Computed values

Crystal; Space group; experiment; Functional; Atomic volume [A^3/atom]
YbSe; Pm-3m; YbSe (Fm-3m): volume = 26.09 Å³/atom (diffraction); optB86b-vdW; 22.5
Hg₂ZnO₃; Cmc2₁, No. 36; -; rMS-RPBEl; 16.1